DFT results

According to mBJ, Ga2Al4P5As (Cm, No. 8) (remark: doubtful) has an effective mass of electrons of 0.38 m_e.

At the rVV10 level, Au2NbSe (R-3m, No. 166) (remark: doubtful: it includes the strain energy of another functional's geometry) shows a ΔEf of 0.31 eV/atom.

According to DFT-r2SCAN, MnFeGe2 (P4/mmm, No. 123) (keeping the MnFeSi2 lattice) has a bulk modulus B of 336 GPa.

According to DFT-r2SCAN, Hg5ZnS4TeSe (Pm, No. 6) (remark: doubtful) has a ΔEf of -0.28 eV/atom.

At the DFT (LDA) level, Mn3Sn (Pm-3m) (remark: not the ground state) shows a ΔEf of 0.28 eV/atom.

At the r2SCAN+D3(BJ) level, HfPt2Se6 (C2/m, No. 12) shows an effective mass of electrons of 0.61 m_e.

At the MS-PBEl level, CoAuCu2In8 (I4/mmm, No. 139) shows a ΔEf of -0.08 eV/atom.

At the DFT-HSE06 level, NbAg (P4/nmm, No. 129) shows a density of states within about 0.2 eV of the Fermi energy of 0.505 states/eV per atom and an avg. Fermi velocity vF of 6.033 10⁵ m/s.

According to r2SCAN+SOC, Ru2AgCu3 (Amm2) (+3% uniaxial strain along [001]) has a density of states within about 0.2 eV of the Fermi energy of 1.042 states/eV per atom, a strain energy Es of 4.680 meV/atom and a uniaxial normal stress (compression negative) of 3.440 GPa.

According to rev-vdW-DF2, TaWCo6 (Pmm2, No. 25) (biaxially strained by +2% in the (001) plane) has a net magnetization of 0.32 μB per atom.

At the DFT-HSE06 level, Li3ClI2 (Imm2, No. 44) shows a calculated lowest direct band-gap energy E_dir of 5.250 eV.

At the DFT-PBEsol level, FeRuO4 (I4_1md, No. 109) (keeping the FeSbO4 lattice) (remark: doubtful) shows a net magnetization of 0.00 μB per atom.

According to OFR2, CeGa (Pm-3m, No. 221) has an atomic volume of 23.8 Å³ per atom.

At the MACE-MPA-0 (machine-learned potential) level, MnNi5Cu6 (Immm, No. 71) shows an atomic volume of 11.7 Å³ per atom.

In experiments on unstrained GaSe (P63/mmc), the smallest direct gap is 1.97 eV (powder, diffuse reflectance). According to HSE06+D3, beta-GaSe (P6_3/mmc, No. 194) (-1% [11-20] uniaxial strain) has a calculated lowest direct band-gap energy E_dir of 2.050 eV, a strain energy Es of 1.232 meV/atom and a uniaxial normal stress (compression negative) of -0.929 GPa.

At the DFT-r2SCAN level, Sn4SSe2Te (P4mm, No. 99) shows an atomic volume of 28.4 Å³ per atom.

At the DFT-PBEsol level, MnGe4Se5 (I4, No. 79) (remark: not the ground state) shows a lattice parameter along the a axis of 8.723 Å, a c of 5.529 Å, a crystallographic density Dx of 5.844 g/cc and a mean nearest-neighbour distance of 2.677 Å.

According to DFT-PBEsol, AgSnBi (P4/nmm, No. 129) (remark: doubtful) has an energy per atom referenced to the F-43m atomic arrangement of -5.543 meV/atom.

At the DFT-PBEsol level, BaCa2NP (P4/mmm, No. 123) shows an atomic volume of 24.0 Å³ per atom.

According to RPA@r2SCAN, W2P3 (C2/m, No. 12) has a ΔEf of -0.37 eV/atom.

According to DFT-HSE06, Zn2GaIn (Pmma, No. 51) (keeping the Zn2GaAl lattice) has a density of states within about 0.2 eV of the Fermi energy of 0.264 states/eV per atom.

According to DFT (LDA), C4H10N4O2 (P2_1/c, No. 14) (remark: doubtful: it includes the strain energy of another functional's geometry) has a ΔEf of -0.47 eV/atom.

According to GAM, Ba2PtNiSb2 (P-6m2, No. 187) has a net magnetization of 0.07 μB per atom.

At the DFT (LDA) level, Ta3Pd (Cmcm, No. 63) shows a density of states within about 0.2 eV of the Fermi energy of 0.858 states/eV per atom.

Experiment gives unstrained SrZrO3 (Pnma) a volume of 13.79 Å³/atom (diffraction). At the DFT-PBEsol level, orthorhombic SrZrO3 (Pnma, No. 62) (biaxially strained by +1% in the (100) plane) shows an atomic volume of 13.8 Å³ per atom.

According to r2SCAN+rVV10, TiVSTe3 (P3m1) (on the lattice of TiTaSTe3) has a net magnetization of 0.24 μB per atom.

According to AM05, Ca2NiN2 (I4/mmm, No. 139) (shear strain of +2.4% between the [001] and [110] directions) (remark: doubtful: the gap is so narrow that the bands may be crossed or inverted) has a calculated bandgap energy of 0.10 eV.

At the MACE-MPA-0 (machine-learned potential) level, SnIr3O8 (Immm, No. 71) shows an atomic volume of 11.5 Å³ per atom.

At the DFT-r2SCAN level, RhPtAgAl (F-43m) (at 15 GPa) shows a density of states within about 0.2 eV of the Fermi energy of 0.511 states/eV per atom and an avg. Fermi velocity vF of 4.950 10⁵ m/s.

At the rev-vdW-DF2 level, AgBi (Pmma, No. 51) (keeping the CuBi lattice) shows a mean nearest-neighbour distance of 2.751 Å and an avg. 1NN shell distance (Ag site) of 2.938 Å.

According to PET-OMAD-S (machine-learned potential), Cd2Zn2STe3 (R3m, No. 160) has an atomic volume of 28.7 Å³ per atom.

As measured, Kr (solid, Fm-3m) at ambient pressure has a band gap of 11.61 eV. According to DFT (LDA), Kr (P6_3/mmc, No. 194) (under 8 GPa) has a calculated lowest direct band-gap energy E_dir of 7.479 eV.